Simulation summary

At the DFT-PBEsol level, ZrTi3Co4Sb4 (zirconium titanium cobalt antimonide) [P-43m] shows a volume of 16.9 Å³/atom.
At the DFT-PBE level, hexagonal close-packed elemental magnesium shows a volume of 22.9 Å³/atom. Experimentally, it has a volume of 23.24 Å³/atom (diffraction).